Calculated properties

LaLuO3 (P21/m)
functional: DFT (PBEsol)
remark: without LO-TO splitting
highest optical phonon frequency at Γ: 548 cm⁻¹

Li₄Cl₃Br (Cmmm), uniaxial [100] strain of -3%, laterally clamped
functional: DFT (PBE)
strain energy per atom: 3.974 meV per atom
σ_uniaxial (tensile > 0): -2.021 GPa

Mo₃Al₈ (C2/m), ε_[010] = -2%, uniaxial
functional: r2SCAN meta-GGA
calculated bandgap energy: 0.00 eV

CaZnNI (R3m)
functional: r2SCAN meta-GGA
average volume per atom: 19.5 Å3/atom

PbSi₃C₄ (Amm2)
functional: GLLB-SC
orientationally averaged effective hole mass (harmonic average): 0.398 m_e

HgCd₃Zn₃Se₇ (R3m)
functional: PET-OMAD-S (machine-learned potential)
lowest ω_opt(Γ) (< 0 if imaginary): 18.87 cm⁻¹

Sr₂EuIn₇ (Cmcm)
functional: PBE+U
net magnetic moment μ: 0.00 μB/atom

InAlAsBi (R3m)
functional: SevenNet-l3i5 (machine-learned potential)
bulk modulus: 41 GPa

Hf₂S₃Se, atomically thin sheet
functional: r2SCAN meta-GGA
formation energy from the elements: -1.74 eV/atom

Ga₂Al₃Sb₄As (Imm2)
functional: MACE-MPA-0 (machine-learned potential)
lowest ω_opt(Γ) (< 0 if imaginary): 49.57 cm⁻¹

Pb₄STe₃ (Pm)
functional: DFT (PBE)
average volume per atom: 34.2 Å3/atom

zinc telluride, ε_[110] = +3%, uniaxial
functional: bond-order (force field)
strain energy per atom: 3.957 meV per atom
σ_uniaxial (tensile > 0): 1.466 GPa

Li2HgSn (F-43m)
functional: DFT (PBEsol)
remark: doubtful
mean density of states in a window of roughly ±0.2 eV centred on E_F: 0.115 states/eV per atom
direction-averaged Drude plasma frequency: 3.547 eV

hcp magnesium (P6₃/mmc), ε_[112̄0] = +1.5%, uniaxial
functional: EAM (force field)
average volume per atom: 22.9 Å3/atom
experiment: unstrained Mg (P63/mmc): volume 23.79 Å³/atom (diffraction)

HfZr₂SnS₈ (C2/m), (001) in-plane biaxial strain of +1.5%
functional: PET-OMAD-S+D3(BJ) (machine-learned potential)
strain energy per atom: 2.973 meV per atom
⟨σ_∥⟩ (tension positive): 1.458 GPa

TiSiC₂ (Cm), pressure: 1.5 GPa
functional: r2SCAN meta-GGA
orientationally averaged effective hole mass (harmonic average): 0.857 m_e

CdZn₃O₄ (P3m1)
functional: MACE-MPA-0 (machine-learned potential)
lowest ω_opt(Γ) (< 0 if imaginary): 47.26 cm⁻¹

FePtNi2 (P4mm)
functional: rSCAN
remark: doubtful: it includes the strain energy of another functional's geometry
formation energy from the elements: -0.09 eV/atom

WMo₃ (P2/m)
functional: MACE-MPA-0 (machine-learned potential)
formation energy from the elements: 0.00 eV/atom

BaYSiH (P6̄m2)
functional: DFT (PBEsol)
remark: doubtful
mean density of states in a window of roughly ±0.2 eV centred on E_F: 0.083 states/eV per atom

bismuth antimonate (Cmmm)
functional: r2SCAN meta-GGA
formation energy from the elements: -1.41 eV/atom

GaAlSb₂ (P3m1)
functional: PET-MAD-S 1.6 (machine-learned potential)
lowest ω_opt(Γ) (< 0 if imaginary): 49.07 cm⁻¹

Eu₃CdO₄ (Pm3̄m)
functional: DFT (PBE)
formation energy from the elements: -2.36 eV/atom

Li₂TaOsS₆ (R3)
functional: DFT (PBEsol)
remark: doubtful: the k-mesh, or the interpolation on it, may be too coarse
D(E_F): 0.740 states/eV per atom

SiWO₅ (I4mm)
functional: DFT (PBE)
remark: doubtful
CBM effective mass: 1.09 m_e

ScZnAlO₄ (R3m), (0001) in-plane biaxial strain of -1%
functional: DFT (PBE)
calculated direct gap E_g,dir: 3.278 eV

Hf₃SnS₈ (P3̄m1)
functional: PBE+D3(BJ)
a-axis length: 3.615 Å
c: 23.09 Å
crystal density: 5.786 g/cc
average nearest-neighbor distance ⟨d_NN⟩: 2.546 Å
d_min(S–first shell): 2.539 Å
distance from sulfur to the furthest atom in its first coordination sphere: 2.567 Å

cadmium sulfate (I4̄)
functional: TPSS
CBM effective mass: 0.70 m_e

alpha-quartz silica, (101̄0) in-plane biaxial strain of +2.4%
functional: non-SCC DFTB (tight binding)
average volume per atom: 12.9 Å3/atom
experiment: unstrained SiO2 (P3221): volume 12.56 Å³/atom (diffraction)

BaSrHf2O6 (Pmm2)
functional: r2SCAN meta-GGA
CBM effective mass: 0.49 m_e

HTT lanthanum cuprate, (001) in-plane biaxial strain of +1%
functional: DFT (PBE)
a-axis length: 3.858 Å
c: 13.06 Å
crystal density: 6.926 g/cc
average nearest-neighbor distance ⟨d_NN⟩: 2.138 Å
d_min(Cu–first shell): 1.929 Å
distance from copper to the furthest atom in its first coordination sphere: 1.929 Å
experiment: unstrained La2CuO4 (Cmce): density 7.03 g/cm³ (single crystal, annealed in N2); unstrained La2CuO4 (K2NiF4 type, I4/mmm): a = 3.79, c = 13.19 Å (oxygen excess delta, non-superconducting)

1T-HfSe2 (P-3m1), +3.6% shear strain between [11-20] and [0001]
functional: PBE0
calculated bandgap energy: 1.57 eV
experiment: HfSe2 (P-3m1): band gap 1.13 eV (n-type)